First-principles data

CdI2 (R-3m) | HSE06 hybrid DFT | theoretical lowest direct bandgap: 3.269 eV [expt.: CdI2 (P63mc): smallest direct gap = 3.8 eV (at an unstated temperature, by optical reflectivity, on a single crystal)]
2H-AgGaO2 (P63/mmc) | DFT (PBEsol) | theoretical lowest direct bandgap: 1.840 eV [expt.: AgGaO2 (β, cristobalite structure, Pna21): band gap = 2.18 eV]
SnGeSi2O8 (Pmmm), +3% biaxial strain in the (001) plane, other dimensions held | PBE0@PBE | theoretical lowest direct bandgap: 3.869 eV
cubic F6K2Si (Fm-3m, cubic), +1% (111) biaxial strain, out-of-plane dimension fixed | HSE06@PBE | theoretical lowest direct bandgap: 10.33 eV [expt.: unstrained F6K2Si (Fm-3m): optical gap = 9.6 eV (powder, 7.3 K, exciton peak in synchrotron VUV luminescence excitation spectrum)]
Hf2ZrTiO8 (R3m) | DFT (PBEsol) | theoretical lowest direct bandgap: 2.041 eV
LiBaBi (P-6m2) | PBE0 | theoretical lowest direct bandgap: 1.481 eV
rhombohedral BInN2 (R3m, rhombohedral), at 10 GPa | WC | theoretical lowest direct bandgap: 0.857 eV
alpha-SSn, under biaxial strain of +3% in the (100) plane | DFT (PBE) (remark: doubtful) | theoretical lowest direct bandgap: 1.056 eV [expt.: unstrained SSn (orthorhombic alpha, Pnma): smallest direct gap = 1.5 eV]